Simulation summary

| Crystal | Symmetry | Functional | Volume per atom [A^3/atom] | experiment |
|---|---|---|---|---|
| rock-salt potassium bromide | Fm-3m, no. 225 | r²SCAN+rVV10 | 35.0 | volume = 35.94 Å³/atom (diffraction) |